Computed values

Task: estimate the SG4 result for Ag8Al [No. 139].
Answer: calculated Eg 0.00 eV

Q: What does DFT-HSE06 give for SrIn2P2 [No. 12]?
A: The calculated Eg is 0.87 eV.

Q: What does HISS give for a (11-20) slab of IrRhZn4Si2 [No. 187] (8.1 Å thick film)?
A: The calculated Eg is 0.00 eV.

Q: What does B3PW91 give for Cu2La2O2SSe [P4mm]?
A: The calculated Eg is 3.20 eV.

Q: What does HISS give for Cd3AlGa2Bi3Te3 [No. 8]?
A: The calculated Eg is 0.16 eV.

Task: estimate the HSE06+D3 result for a two-dimensional structure of Na2HfI6 [No. 148] (1L).
Answer: calculated Eg 3.43 eV

Task: estimate the DFT-r2SCAN result for TiAgAl3 [P3m1].
Answer: calculated Eg 0.00 eV

Q: What does DFT-HSE06 give for BeCdSe2 [No. 26]?
A: The calculated Eg is 2.50 eV.

Q: What does DFT-PBEsol give for the (11-20) surface of YGa3Al2 [P-3m1] (6.8 Å film)?
A: The calculated Eg is 0.00 eV.

Q: What does DFT-HSE06 give for a (1 1 0) slab of Nb4RhPt3 [No. 123] (7.9 Å thick film)?
A: The calculated Eg is 0.00 eV.

Q: What does DFT-PBEsol give for a (0 1 0) slab of IrCu [No. 12] (8.0 Å thick film)?
A: The calculated Eg is 0.00 eV.

Task: estimate the DFT-HSE06 result for the (101) surface of Sc2Cu2Sn [P4/mbm] (7.8 Å film).
Answer: calculated Eg 0.00 eV

Task: estimate the DFT-PBEsol result for Hf3ZrCr2Mn6 [R3m].
Answer: calculated Eg 0.00 eV

Task: estimate the DFT-HSE06 result for a (1 0 0) slab of stannite-type Cu2CdSiTe4 (12.2 Å thick film).
Answer: calculated Eg 1.02 eV

Q: What does DFT-r2SCAN give for Na3GaI4 [I4/mmm]?
A: The calculated Eg is 2.37 eV.

Task: estimate the DFT-HSE06 result for a (0001) slab of Ni2InGa2 [No. 164] (9.7 Å thick film).
Answer: calculated Eg 0.00 eV

Q: What does DFT-PBEsol give for a (1 0 1) slab of La4RhPd [No. 124] (7.1 Å thick film)?
A: The calculated Eg is 0.00 eV.

Q: What does DFT-HSE06 give for a thin (110)-oriented layer of WIr (roughly 8 Å in thickness, outermost Ir sites occupied by Pt)?
A: The calculated Eg is 0.00 eV.

Task: estimate the DFT-HSE06 result for a thin (110)-oriented layer of TiRu2Ni3Al4 (with a thickness of about 8 Å).
Answer: calculated Eg 0.00 eV

Q: What does DFT-HSE06 give for BaCu2Ga5 [No. 12]?
A: The calculated Eg is 0.00 eV.

Task: estimate the DFT-r2SCAN result for Pd10AgAu [P4/mmm].
Answer: calculated Eg 0.00 eV

Task: estimate the WC result for CaBe2P2 [No. 164].
Answer: calculated Eg 0.66 eV

Task: estimate the DFT (LDA) result for a (1 0 0) slab of Ru3Ir [No. 44] (8.1 Å thick film).
Answer: calculated Eg 0.00 eV

When PtS2 (1T layered, P-3m1) is measured, the band gap is 1.03 eV (few layers, film, 3.8 nm, 77 K, STS).
Task: estimate the DFT (LDA) result for a two-dimensional structure of PtS2 [No. 166] (3-layer slab).
Answer: calculated Eg 0.95 eV

Q: What does HISS give for La3GaO [No. 12]?
A: The calculated Eg is 0.00 eV.

Task: estimate the DFT-HSE06 result for Pt4Au [I4/m].
Answer: calculated Eg 0.00 eV

Task: estimate the HSEsol result for a (0 1 0) slab of Ba2ThCu2Se5 [No. 12] (8.4 Å thick film).
Answer: calculated Eg 2.00 eV

Q: What does DFT-HSE06 give for a (11-20) slab of Au3ZnSn3 [No. 148] (7.9 Å thick film)?
A: The calculated Eg is 0.00 eV.

Task: estimate the HSEsol result for a thin (101)-oriented layer of Sr6Sb3O2 (thickness: approx. 15 Å, indexing: ordered cell, substitution: S for outermost O).
Answer: calculated Eg 0.00 eV

Experimentally, bulk Rh2O3 (I, R-3c) has a band gap of 1.4 eV.
Task: estimate the DFT-PBEsol result for a (1 0 0) slab of Rh2O3(II) (10.8 Å thick film).
Answer: calculated Eg 0.32 eV

Task: estimate the LDA+U result for NpO2F2 [No. 166] (remark: doubtful).
Answer: calculated Eg 0.00 eV

Q: What does r²SCAN0 give for TiCr2MnO8 [Cm]?
A: The calculated Eg is 2.65 eV.